Calculated properties

2H-elemental silver, -1% biaxial strain in the (11-20) plane / GFN1-xTB (tight binding) / V/N: 18.8 Å³ per atom [lab value: unstrained Ag (P63/mmc): volume 17.81 Å³/atom (diffraction)]
HfCoP (P-62m) / DFT (PBEsol) / V/N: 13.3 Å³ per atom
HfNiCuIn (F-43m) / HISS+SOC / V/N: 15.5 Å³ per atom
TiZr5C3 (R3) / DFT (r2SCAN) / V/N: 16.8 Å³ per atom
WVSi2 (P4mm) / hybrid DFT (HSE06) / V/N: 13.3 Å³ per atom
ZrTa2Rh9 (P-3m1) / PET-OMat-S (machine-learned potential) / V/N: 15.0 Å³ per atom
InGaAl2Sb4 (P-4m2) / PBEsol+D3 / V/N: 30.1 Å³ per atom
MgCd4SSe4 (R3m) / DFT (r2SCAN) / V/N: 27.6 Å³ per atom
BeGaAlSe4 (I-4), -1.6% biaxial strain in the (001) plane / DFT (r2SCAN) / V/N: 22.1 Å³ per atom
Zn2ZrO4 (Imma) / r²SCAN+rVV10 / V/N: 11.7 Å³ per atom
Ca4GeS5 (I4) / DFT (PBEsol) / V/N: 22.0 Å³ per atom
Mn2Co3Al (Cmmm) / hybrid DFT (HSE06) (remark: doubtful) / V/N: 13.4 Å³ per atom
CaSnF6 (Fm-3m) / LAK / V/N: 18.8 Å³ per atom
HfZr3Pd8 (Immm) / PET-MAD-S 1.6 (machine-learned potential) / V/N: 17.0 Å³ per atom
Lu2ScSn3O6 (C2/m) / DFT (PBEsol) / V/N: 15.8 Å³ per atom
BeZn3Te3S (Cm) / WC / V/N: 23.9 Å³ per atom